DFT results

formula	space group	case	method	remark	result	experiment
Sc3Ag2Cu	P-3m1	-	PBEsol	-	volume per atom 18.5 Å3/atom	-
CdSiH6	R-3	-	r²SCAN	-	ρ_calc 3.219 g/cc; mean NN distance 1.644 Å; unit-cell parameter a 4.605 Å; cell length c 12.35 Å; mean first-shell distance ⟨R⟩ for the H site 1.596 Å	-
monoclinic Cu₂SiS₃	-	pressure: 2.5 GPa	PBEsol+D3(BJ)	-	computed VBM–CBM gap 1.37 eV	Cu2SiS3 (Cc) at ambient pressure: band gap = 2.56 eV (powder)
monoclinic WTi₄	C2/m, no. 12	-	GAM	doubtful: it includes the strain energy of another functional's geometry	formation energy per atom 0.09 eV/atom	-
tetragonal CoCu₃Pt₄	P4/mmm, no. 123	-	EAM (force field)	-	G_VRH 55.82 GPa; E_VRH 153.4 GPa; second-order elastic constant C11 296.1 GPa; second-order elastic constant C12 140.4 GPa; second-order elastic constant C13 183.5 GPa; second-order elastic constant C33 226.1 GPa	-
Bi7SbSe12	Pm	-	HSE06+D3(BJ)	-	computed VBM–CBM gap 1.51 eV	-
trigonal PbCo₂F₆	P3̄1m, no. 162	-	WC	-	computed VBM–CBM gap 0.21 eV	-
Cd7S3Te4	R3m	-	revTPSS	doubtful: it includes the strain energy of another functional's geometry	formation energy per atom -0.41 eV/atom	-
tetragonal ordered AlAs₀.₈₇₅Sb₀.₁₂₅	I4̄2m, no. 121	-	r²SCAN	-	formation energy per atom -0.57 eV/atom	-
UCdO4	R-3m	-	mBEEF	doubtful	electron band mass 3.86 m_0	-
nitronium nitrate (N₂O₅)	-	pressure: 2 GPa	r2SCAN+D3(BJ)	-	computed VBM–CBM gap 1.61 eV	-
tetragonal Mg₆SnAl	P4/mmm, no. 123	-	LDA	-	bulk modulus K 52 GPa	-